CdHgSe₂ in P-4m2, SL with (m, n) = (3, 3)
functional: DFT (r2SCAN)
G_VRH: 14.22 GPa
Hill Young's modulus E_H: 39.04 GPa
Poisson's ratio ν_H in the Hill approximation: 0.372
polycrystalline P-wave velocity: 3.238 km/s
polycrystalline transverse sound velocity: 1.460 km/s
Debye temperature from elastic constants: 159.0 K

ZrS2 in Fm-3m
functional: MS-PBEl
strong optical absorption onset E_onset at 10 μm⁻¹: 1.460 eV
spectral reflectance at 589 nm: 36.26 %
real refractive index (589 nm): 3.791
extinction coefficient k at 589 nm: 0.915
real refractive index (193 nm): 1.053
extinction coefficient k at 193 nm: 2.198
measured: ZrS2 (P-3m1): refractive index 1.74 (along c)

BaPbZn₂Sb₂F₂ in P2₁/m, SL with (m, n) = (2, 2)
functional: hybrid DFT (HSE06)
theoretical electronic band gap: 0.57 eV

Pb4Cd2Se3S3 in Pmmm, 1 + 1 superlattice
functional: rev-vdW-DF2
remark: doubtful: it includes the strain energy of another functional's geometry
E_f: -0.58 eV/atom

PtGaSi in P4/nmm
functional: SevenNet-l3i5 (machine-learned potential)
single-crystal elastic constant C44: 15.14 GPa
Poisson's ratio ν_H in the Hill approximation: 0.451
polycrystalline P-wave velocity: 3.642 km/s
polycrystalline transverse sound velocity: 1.088 km/s
Debye temperature from elastic constants: 143.3 K

CeSeBr in P4/nmm
functional: DFT (PBEsol)
atomic volume: 25.3 Å^3/atom

IrGe in Pnma
functional: DFT (r2SCAN)
atomic volume: 15.7 Å^3/atom
measured: volume 15.37 Å³/atom (diffraction)

Ca₄CdSnPb in R-3m, SL with (m, n) = (2, 2)
functional: DFT (r2SCAN)
E_f: -0.64 eV/atom

Fe₂Co₂Ni₃Pd₃ in Pc, SL with (m, n) = (2, 2)
functional: DFT (PBEsol)
DOS within ~0.4 eV of E_F: 1.065 states/eV per atom
spin polarization near E_F: -61.37 %
maximum spin magnetic moment on a single atom: 2.718 μB

BaSrFeRuO₆ in F-43m, SL with (m, n) = (1, 1)
functional: DFT (LDA)
remark: not the ground state; doubtful: it includes the strain energy of another functional's geometry
E_f: -2.35 eV/atom

CsRbCu₂SSe in Cm, SL with (m, n) = (2, 2)
functional: PET-MAD-S 1.6 (machine-learned potential)
E_f: -0.88 eV/atom

Ti2Pt3 in Cmcm
functional: MACE-MPA-0 (machine-learned potential)
atomic volume: 15.8 Å^3/atom

HfBiSb in P4/nmm, 1 + 1 superlattice
functional: PET-MAD-S 1.6 (machine-learned potential)
single-crystal elastic constant C44: 23.28 GPa
highest phonon frequency at q = 0 for the cell used in the calculation: 159.0 cm⁻¹
Poisson's ratio ν_H in the Hill approximation: 0.327
polycrystalline P-wave velocity: 3.431 km/s
polycrystalline transverse sound velocity: 1.738 km/s
Debye temperature from elastic constants: 195.6 K

Zr₂Ta₂FeCo in P422, SL with (m, n) = (2, 2)
functional: DFT (PBEsol)
theoretical electronic band gap: 0.00 eV

Sc₃Ru₂Fe in Cmmm
functional: hybrid DFT (HSE06)
DOS within ~0.4 eV of E_F: 0.370 states/eV per atom
spin polarization near E_F: -10.35 %
maximum spin magnetic moment on a single atom: 2.969 μB

Ag₂In in Cmcm
functional: DFT (PBEsol)
atomic volume: 18.3 Å^3/atom

TiW in Pm-3m
functional: DFT (PBEsol)
DOS within ~0.4 eV of E_F: 1.471 states/eV per atom

ZrCuSiAs-type LaZnAsO
functional: hybrid DFT (HSE06)
50th-percentile optical transition energy: 4.847 eV

MgPb₂SnSe₄ in C2/m
functional: MACE-MPA-0 (machine-learned potential)
K_0: 47 GPa

CuHg₂BSe₂S₂ in P-4, SL with (m, n) = (2, 2)
functional: hybrid DFT (HSE06)
50th-percentile optical transition energy: 4.410 eV

Zr2FeZn in P4/mmm
functional: LAK
magnetization M: 0.11 μB/atom

YLuCr₂O₈ in Pmma, SL with (m, n) = (2, 2)
functional: DFT (r2SCAN)
DOS within ~0.4 eV of E_F: 0.359 states/eV per atom
spin polarization near E_F: 99.95 %
maximum spin magnetic moment on a single atom: 1.047 μB

Ti4CO2N in P4/mmm, 2 + 2 superlattice
functional: DFT (r2SCAN)
E_f: -2.09 eV/atom

SrLiCuO₂ in P-4m2, SL with (m, n) = (2, 2)
functional: DFT (r2SCAN)
atomic volume: 14.2 Å^3/atom

Sc₃BiSbTe in P2/m, SL with (m, n) = (1, 1)
functional: DFT (r2SCAN)
E_f: -1.12 eV/atom

HfTiS₄ in P-3m1, SL with (m, n) = (4, 4)
functional: HSE06+D3
atomic volume: 21.1 Å^3/atom

RhLiZnGa in P-1, SL with (m, n) = (2, 2)
functional: PET-OMAD-S (machine-learned potential)
K_0: 100 GPa

CsScTe₂ in R-3m
functional: DFT (PBEsol)
E_f: -1.25 eV/atom

Cu3Ni3Sn2 in P-6m2, 1 + 1 superlattice
functional: DFT (LDA)
atomic volume: 12.6 Å^3/atom

K₂TaNbO₆ in R3m, SL with (m, n) = (1, 1)
functional: hybrid DFT (HSE06)
remark: doubtful
directional harmonic mean hole mass ⟨1/m_h*⟩⁻¹: 1.413 mₑ

Ti2SeS in P-6m2, 2 + 2 superlattice
functional: GFN1-xTB (tight binding)
atomic volume: 16.9 Å^3/atom

AlGaN₂ in P3m1, SL with (m, n) = (3, 3)
functional: DFT (r2SCAN)
calculated density: 4.740 g/cm3
mean NN distance: 1.909 angstrom
unit-cell edge length a: 3.137 angstrom
unit-cell edge length c: 15.38 angstrom
mean bond length at the Ga site for 4-fold coordination: 1.938 angstrom
mean bond length at the Al site for 4-fold coordination: 1.905 angstrom